Simulation summary

orthorhombic GeN$_{2}$Ti$_{4}$ (space group #63), Zr at the Ti position (14-fold site), 1 in 24 by r2SCAN+SOC → DOS within ~0.4 eV of E$_{F}$ 0.473 states/eV per atom
orthorhombic H$_{4}$Mg$_{2}$Ru (space group #63), Mn at the Ru position, 1 in 8 by PBEsol → theoretical largest gap near E$_{F}$ 0.273 eV, theoretical energy gap between occupied and unoccupied states 0.273 eV
rhombohedral In$_{2}$S$_{3}$(10$\bar{1}$0) (space group #167), 5.7 Å film by PBEsol → theoretical band gap 1.9 eV; vs lab value: bulk In2S3 (I41/amd): band gap 2.1 eV
monoclinic Hf$_{3}$SSe$_{9}$Zr$_{2}$ (space group #8) by r2SCAN+D3(BJ) → theoretical band gap 0.7 eV
Mn$_{3}$Sn$_{2}$, (10$\bar{1}$1)-oriented film, about 9 Å thick by PBEsol (remark: not the ground state; doubtful) → unit-cell parameter a 5.289 Å, b 13.05 Å, mean nearest-neighbour (NN) spacing 2.461 Å, geometric thickness (center to center of the outermost atoms) 8.354 Å
chalcostibite CuS$_{2}$Sb (space group #62), Cr at the Cu position, 1 in 8 by r²SCAN → unit-cell parameter a 6.111 Å, b 3.802 Å, c-axis length 14.62 Å, ⟨d⟩ from the doped site to its 4 NNs 2.403 Å, lattice volume change on a per-atom basis 1.053 %
hexagonal C$_{2}$SiTi$_{3}$ (space group #194), S at the C position, 1 in 16 by HSE06 → energy of substitution 0.6 eV
orthorhombic MgS$_{2}$TeZn$_{2}$(100) (space group #44), 10.0 Å film by SevenNet-l3i5 (machine-learned potential) → surface energy γ 0.3 J/m^2
trigonal As$_{2}$RhZr$_{6}$ (space group #157), neutral Zr vacancy (13-fold site), 27-atom cell by AM05 → DOS within ~0.4 eV of E$_{F}$ 0.875 states/eV per atom
orthorhombic Bi$_{2}$OS$_{2}$ (space group #67) by HSE06+D3(BJ) → theoretical largest gap near E$_{F}$ 1.281 eV, theoretical energy gap between occupied and unoccupied states 1.281 eV; vs lab value: Bi2OS2 (P4/nmm): optical gap 0.99 eV (from a Tauc plot that assumes a direct transition, at an unstated temperature, by diffuse reflectance, on a powder)
triclinic S$_{4}$SiSn$_{3}$Te$_{4}$ (space group #1) by r2SCAN+D3(BJ) (remark: doubtful: two programs disagree under rev-vdW-DF2) → unit-cell parameter a 7.082 Å, b 7.546 Å
orthorhombic Al$_{2}$B$_{2}$Fe$_{2}$Pd (space group #65) by HSE06 → DOS within ~0.4 eV of E$_{F}$ 0.203 states/eV per atom, degree of spin polarisation around E$_{F}$ -10.88 %, largest on-site spin moment 2.022 μ_B
Hf$_{2}$Te, (100)-oriented film, about 8 Å thick, with Ti for the outermost Hf by PBEsol → mean nearest-neighbour (NN) spacing 2.832 Å, geometric thickness (center to center of the outermost atoms) 5.248 Å, distance from a substituted site to the nearest host atom in the film 2.787 Å
SrPtPoO6 (space group P312), neutral Ar interstitial, 27-atom cell by HSE06 → theoretical largest gap near E$_{F}$ 2.386 eV, theoretical energy gap between occupied and unoccupied states 2.386 eV
tetragonal Ga$_{2}$GeS(110) (space group #122), 7.9 Å film by GLLB-SC → theoretical band gap 1.9 eV
monoclinic Hf$_{2}$Se$_{5}$SnTe (space group #8), neutral Sn antisite on the Hf site (next to 5 Se and 1 Te), 27-atom cell, from the pure elements by PET-MAD-S 1.6+D3(BJ) (machine-learned potential) → ΔE$_{f}$ 3.4 eV